Formula & Space group & System & lab value & Theory & Result \\
\hline
2H-molybdenum diselenide & - & - & density = 6.9 g/cm³ (hexagonal, 298 K) & r²SCAN+D4 & density 6.13 g/cm³; energy relative to competing phases 22 meV per atom \\
Lu2S2BrCl & Pmm2 & - & - & r²SCAN+D4 & low-frequency dielectric constant 10 \\
Sr3As2O3Te3 & R3m & - & - & HSE06 hybrid DFT & theoretical E_gap 1.2 eV \\
lead fluoride & Amm2 & - & PbF2 (cubic, Fm-3m): band gap = 5.0 eV & G0W0 with spin-orbit coupling & theoretical E_gap 5.7 eV \\
Na4BaSb2 & R-3m & - & - & HSE06 hybrid DFT & theoretical E_gap 1.4 eV \\
Sc2O2ICl & Pmm2 & - & - & r²SCAN+D4 & volume per atom 21 Å^3/atom \\
ScTiB2Cl2 & P3m1 & wavelength: 633, thickness: 10 & - & PBEsol, from the optical spectrum & Drude plasma frequency 2.91 eV \\
AuSb3 & R-3m & - & AuSb3 (Im-3m): volume = 28.09 Å³/atom (diffraction) & DFT (PBEsol) & volume per atom 25 Å^3/atom \\